Crystal, Symmetry, Case, Functional, Remark, Result, lab value
trigonal ordered CdS₀.₅Te₀.₅, P3m1, -, r2SCAN meta-GGA, -, calculated band gap 0.47 eV, -
tetragonal Pb₂SnS₂Se, I4mm, -, r²SCAN+rVV10, -, volume 26.6 Å³ per atom, -
In2SbCl, R-3m, -, DFT (PBEsol), -, volume 28.5 Å³ per atom, -
hexagonal ordered Si₁.₅Ge₀.₅C, P6₃mc, -, DFT-LDA, -, density of states within about 0.4 eV of the Fermi level 0.237 states/eV per atom, -
hexagonal carborundum, P6₃/mmc, -, SCAN, -, density of states within about 0.2 eV of the Fermi level 0.093 states/eV per atom, -
rhombohedral NdLa, R-3m, +0.75% (0001) biaxial strain, DFT (PBEsol), -, density of states within about 0.2 eV of the Fermi level 7.995 states/eV per atom; mean Fermi velocity 0.683 10⁵ m/s; spin polarisation near the Fermi level 82.57 %; largest spin moment on one atom 3.521 μB, -
Mg3Cd3SeTe5, P3m1, -, r2SCAN meta-GGA, -, formation energy -0.84 eV per atom, -
monoclinic H₄FeO₂Cl₂, C2/m, -, r2SCAN meta-GGA, -, net magnetic moment 0.44 μB per atom, "saturation moment per atom = 0.4722 μB (in a saturating field, 4 K, static-field magnetization)"
monoclinic ordered Hf₀.₂₅Zr₀.₅Ti₀.₂₅Si, Pm, +2% axial strain in the [001] direction, DFT (PBE), -, lattice constant a 6.861 Å; lattice constant b 3.748 Å; lattice constant c 10.66 Å; density 6.314 g/cm³; mean distance to the nearest neighbour 2.580 Å; shortest distance from Hf to its first shell of neighbours 2.693 Å, -
Mg3ZnO4, Pm-3m, -, PBE+D3(BJ), -, volume 9.6 Å³ per atom, -
monoclinic ordered SnS₀.₇₅Te₁.₂₅, Pm, fixed W₄S₃Te₅ cell, vdW-DF-cx, -, density of states within about 0.4 eV of the Fermi level 0.444 states/eV per atom, -
L10 PtFe, P4/mmm, -4.5% (110) biaxial strain, DFT (PBEsol), not the ground state, net magnetic moment 0.00 μB per atom, unstrained PtFe (P4/mmm): net moment = 1.7 μB/atom
tetragonal CuAsS₂, P-4m2, -, DFT-LDA, -, density of states within about 0.2 eV of the Fermi level 0.269 states/eV per atom; mean Fermi velocity 5.955 10⁵ m/s, -
tetragonal Co₂FeAl, P4/mmm, -, DFT (PBEsol), -, mean Fermi velocity 4.421 10⁵ m/s; largest spin moment on one atom 2.757 μB, "CoFe0.5Al0.5 (Pm-3m): ordered moment = 2.68 μB (film, 10 nm, for Fe, 300 K, XMCD sum rules)"
cubic perovskite GeTiO₃, -, -, PBE+U, -, calculated smallest direct gap 2.128 eV, -
hexagonal CsInO₂, P6₃/mmc, under an applied pressure of 4 GPa, DFT (PBEsol), -, hole mass (harmonic mean over directions) 0.863 m_e, -
orthorhombic ordered Ga₁.₅Al₀.₅NP, Cmm2, -, MACE-MPA-0 (machine-learned potential), -, elastic Debye temperature 405.1 K, -
rhombohedral CeCoO₃, R-3c, -, DFT (PBEsol), -, density 7.717 g/cm³; mean distance to the nearest neighbour 2.002 Å; lattice constant a 5.442 Å; lattice constant c 12.44 Å; mean distance from the Ce site to its 9 nearest neighbours 2.512 Å, -
Ga2AlAs3, P63mc, -, PET-MAD-S 1.6 (machine-learned potential), -, formation energy -0.49 eV per atom, -
hexagonal ordered W₀.₅Mo₀.₅N, P6₃/mmc, -, DFT-LDA, -, volume 9.8 Å³ per atom, -
trigonal Au₂AgIn₂, P3m1, -, DFT-LDA, -, volume 19.4 Å³ per atom, -
MoSeTe, P-6m2, -, HSE06@PBE, -, calculated smallest direct gap 0.799 eV, -
trigonal CaMg₂PBi, P3m1, +1.2% (11-20) biaxial strain, MACE-MPA-0+D3(BJ) (machine-learned potential), -, volume 25.0 Å³ per atom, -
orthorhombic vanadium trifluoride oxide, Pnc2, -, DFT (PBE), doubtful, mean electron effective mass 5.41 electron masses, -